Computed values

PBEsol+SOC predicts that monoclinic Au3AgBr3I (space group Cm, No. 8) has a calculated E_g (direct) of 2.085 eV.

MACE-MPA-0 (machine-learned potential) gives rhombohedral MnSiO3 (space group R-3, No. 148) (+0.8% biaxial strain parallel to (0001)) (remark: without LO-TO splitting) a highest phonon wavenumber at q = 0 (without LO–TO splitting) of 733 1/cm.

DFT (r2SCAN) predicts that Ga2Al2N3P (space group Cmm2) (remark: without LO-TO splitting) has a highest phonon wavenumber at q = 0 (without LO–TO splitting) of 612 1/cm.

PBEsol+D3(BJ) gives BiTeF (space group P3m1) (remark: doubtful: it relaxed to a cell whose proportions differ from the given one's by over 8%) a m_e* of 0.19 m₀.

PET-MAD-S 1.6 (machine-learned potential) gives La6SnSiC2 (space group Fm-3m) a volume per atom of 27.2 Å³ per atom.

r²SCANh gives rhombohedral LaPO3 (space group R3m, No. 160) (in the LaAsO3 lattice) a calculated E_g of 4.40 eV.

DFT-LDA gives tetragonal InSbTe2 (space group P4/mmm, No. 123) (remark: doubtful) a ΔE_f of -0.16 eV/atom.

DFT (r2SCAN) gives orthorhombic AlCuNi2 (space group Pmmm, No. 47) a ΔE_f of -0.35 eV/atom. In the lab, AlCuNi2 (alloy, Pm-3m) shows a formation enthalpy of -155.6 kJ/mol (high-temperature direct reaction calorimetry).

DFT (r2SCAN) predicts that ZnO (space group F-43m) (-2.4% uniaxial strain along [001]) has a strain energy of 1.129 meV per atom and a longitudinal stress in uniaxial tension (+) or compression (−) of -1.215 GPa.

DFT (r2SCAN) predicts that AlB2-type TiB2 (space group P6/mmm) has a unit-cell edge length a of 3.025 Å, a c-axis lattice parameter of 3.222 Å, a volumetric mass density of 4.519 g/cc, a nearest-neighbor distance averaged over all atoms of 1.956 Å, a distance from boron to the closest atom in its first coordination shell of 1.747 Å and a longest B bond length in the first coordination shell of 1.747 Å. In the lab, it shows a = 3.02, c = 3.21 Å (C32) and a density of 4520 kg/m³ (hexagonal).

vdW-DF3-opt2 gives LaAgAlIn (space group F-43m) a volume per atom of 23.2 Å³ per atom.

PET-MAD-S 1.6 (machine-learned potential) gives rhombohedral AlTa2C (space group R-3m, No. 166) (remark: without LO-TO splitting) a highest phonon wavenumber at q = 0 (without LO–TO splitting) of 639 1/cm.

DFT (PBEsol) predicts that Ca3AsBr3 (space group Pm-3m) has a volume per atom of 28.8 Å³ per atom.

DFT (r2SCAN) predicts that OsRuP4 (space group P2/m) has a lowest zone-center optical phonon frequency (negative if imaginary) of 177.8 1/cm, a mean phonon thermal conductivity κ_ph at a temperature of 300 K of 35.09 W m-1 K-1 and a mean phonon thermal conductivity κ_ph at 300 K, excluding phonon-isotope scattering of 36.66 W m-1 K-1.

PET-MAD-S 1.6+D3(BJ) (machine-learned potential) gives rhombohedral Mg5SSeTe3 (space group R3m, No. 160) a volume per atom of 29.2 Å³ per atom.

DFT (r2SCAN) predicts that hexagonal Lu2CN2O2 (space group P63/mmc, No. 194) (in the Y2CN2O2 lattice) has a nearest-neighbor distance averaged over all atoms of 1.796 Å and a mean bond length between the Lu site and its 7 nearest neighbours of 2.379 Å.

mBEEF predicts that VPd2 (space group Immm) has a volume per atom of 13.9 Å³ per atom. Measurements on it find a volume of 14.18 Å³/atom (diffraction).

TASK gives rhombohedral MgSrS2O8 (space group R-3, No. 148) a calculated E_g (direct) of 8.970 eV.

r²SCAN+D3(BJ) predicts that In2Si2TeS5 (space group Cm) has a mean nearest-neighbour (NN) separation for tellurium of 2.487 Å and a mean nearest-neighbour (NN) separation for sulfur of 2.137 Å.

r²SCAN+rVV10 predicts that SrMg2Ag4 (space group I4/mmm) has a volume per atom of 20.9 Å³ per atom.

DFT (r2SCAN) gives trigonal Al3Ga3N2As4 (space group P3m1, No. 156) a ΔE_f of -0.33 eV/atom.

AM05 predicts that tetragonal ZnAgZr2 (space group P4/mmm, No. 123) has a volume per atom of 18.5 Å³ per atom.

HSE03 gives monoclinic Al2WTa (space group Pm, No. 6) a calculated E_g of 0.00 eV.

r²SCAN+SOC predicts that monoclinic GaY4PS2 (space group P2/m, No. 10) has a volume per atom of 22.8 Å³ per atom.